Computed values

Calculations on Sn8SSe5Te2 (space group Pm, no. 6) with rev-vdW-DF2 yield a formation energy per atom of -0.42 eV per atom.

With rVV10, we obtain for CdSn5Se6 (space group Cmm2) (+0.5% uniaxial strain along [010]) a longest Cd–X distance (X = first-shell neighbor) of 2.734 Å and an average Poisson strain of -0.197 %.

With DFT-PBEsol, we obtain for beta-MoSi2 (+1.2% biaxial strain in the (0001) plane) (remark: without LO-TO splitting) a highest optical phonon frequency at Γ of 417 cm-1. When unstrained MoSi2 (I4/mmm) is measured, the highest zone-centre phonon is 440 cm⁻¹ (Raman scattering).

Calculations on anatase TiO2 (space group I41/amd) with SCAN yield a mean atomic volume of 11.4 Å3/atom. As measured, TiO2 (I41/amd) has a volume of 11.17 Å³/atom (diffraction).